Calculated properties

| Formula | Symmetry | System | Theory | Remark | Result | measured |
|---|---|---|---|---|---|---|
| BiSbS$_3$ | C2/m | isolated sheet, 2 layers thick | PBE+D3(BJ) | - | ionization potential 5.75 eV | - |
| CuAu-type PtNi (110) | - | d$_{slab}$ = 7.7 Å | DFT (PBE) | - | density of states N(E) averaged over approximately E$_F$ ± 0.2 eV 1.653 states/eV per atom; spin polarisation of the electronic states near the Fermi level -53.61 %; highest spin moment of any atom 0.789 μB | - |
| Pb$_2$Rh (101) | I4/mcm | d$_{slab}$ = 8.8 Å | RPBE | - | E$_{vac}$ − E$_F$ 3.62 eV | - |
| TiTa$_3$C$_4$ | P4/mmm | neutral V$_\text{Ti}$ center, 32-atom host supercell | RPBE | - | density of states N(E) averaged over approximately E$_F$ ± 0.4 eV 0.248 states/eV per atom | - |
| NbOBrI | C2 | isolated sheet, 2 layers thick | HSE06@PBE | - | theoretical E$_g$ (direct) 1.855 eV | - |
| ZrHf$_2$S$_4$Se$_2$ | C2/m | - | r2SCAN+D3(BJ) | - | average volume per atom 23.4 Å³/atom | - |
| B2 CdAg (110) | - | d$_{slab}$ = 11.7 Å | r2SCAN+D3(BJ) | - | E$_{vac}$ − E$_F$ 4.46 eV | - |
| Ge$_3$Sb$_2$Se$_6$ | Cm | Sn$_\text{Sb}$ center (site 1 of 2), substituted fraction x = 1/6 | DFT-LDA | doubtful: it includes the strain energy of another functional's geometry | substitutional energy -0.63 eV | - |
| Sn$_3$CaS$_4$ | Pm$\bar{3}$m | - | r2SCAN meta-GGA | - | G$_H$ 32.65 GPa; modulus of elasticity (Hill average) 82.76 GPa; C$_{11}$ 140.7 GPa; C$_{12}$ 18.58 GPa; C$_{44}$ 20.89 GPa; highest Γ-point phonon frequency of the simulation cell 215.2 cm^-1 | - |
| FeNi (11$\bar{2}$0) | P$\bar{6}$m2 | d$_{slab}$ = 4.9 Å | optB88-vdW | - | E$_{vac}$ − E$_F$ 4.02 eV | - |
| low cristobalite (SiO$_2$) | - | - | DFT (PBE) | - | theoretical largest spacing between adjacent energy levels near the Fermi level 5.550 eV; theoretical occupied-unoccupied gap 5.550 eV | SiO2 (P3221): optical gap 9.65 eV (low-loss EELS onset) |
| KLaTi2O6 | Amm2 | P substituting for O (site 1 of 3), 8.33% P | r2SCAN meta-GGA | - | total magnetization of the cell 1 μB; highest spin moment of any atom 0.428 μB | - |
| B6N3AsP2 | Cm | - | optB88-vdW | - | density of states N(E) averaged over approximately E$_F$ ± 0.4 eV 0.027 states/eV per atom | - |
| Sb$_2$Se$_2$Te | R$\bar{3}$m | isolated sheet, 1-layer | HSE03 | - | theoretical E$_{gap}$ 1.13 eV | - |
| Co$_4$Zr$_6$GeSi$_5$ | Cm | Sc$_\text{Zr}$ center (site 6 of 6), 16.7% Sc substitution | r2SCAN meta-GGA | - | density of states N(E) averaged over approximately E$_F$ ± 0.4 eV 0.654 states/eV per atom | - |
| PdPtTe$_4$ (001) | P2$_1$/c | d$_{slab}$ = 13.3 Å | PET-MAD-S 1.6 (machine-learned potential) | - | surface energy per unit area 0.17 J/m² | - |
| In3Al3P3Sb2As | P31m | - | LAK | doubtful: it includes the strain energy of another functional's geometry | energy of mixing ΔE$_{mix}$ (reference states: InAlPAs and InAlPSb, both in space group P3m1) 3.458 meV per atom | - |
| In$_6$AsP$_2$Sb$_3$ (10$\bar{1}$0) | P31m | d$_{slab}$ = 20.1 Å | WC | - | ionization potential 4.45 eV | - |
| TiWSi4 | F222 | - | optB86b-vdW | - | density of states N(E) averaged over approximately E$_F$ ± 0.2 eV 0.322 states/eV per atom | - |
| Zn$_3$SSe$_2$ | P6$_3$mc | neutral V$_\text{Zn}$ center (next to 4 Se), 36-atom supercell, elemental reference states | DFT (PBE) | - | E$_f$ 3.21 eV | - |
| FeB-type TiSi | Pnma | neutral Ti vacancy, 32-atom cell, Si-rich | DFT (PBEsol) | - | E$_f$ 1.77 eV | - |
| AlNaSi | - | (100) thin film, thickness ~8 Å, Zn replacing the outermost Al atoms | r2SCAN+D3(BJ) | - | E$_{vac}$ − E$_F$ 3.92 eV | - |
| ordered Zr$_{0.5}$Ti$_{0.5}$O$_2$ | P2/c | - | AM05 | - | theoretical E$_{gap}$ 2.74 eV | Zr0.5Ti0.5O2 (alloy, Pbcn): band gap 3.65 eV (diffuse reflectance at room temperature) |
| CsCl-type CsBr | - | - | DFT (PBE) | - | electron band mass 0.30 m0 | - |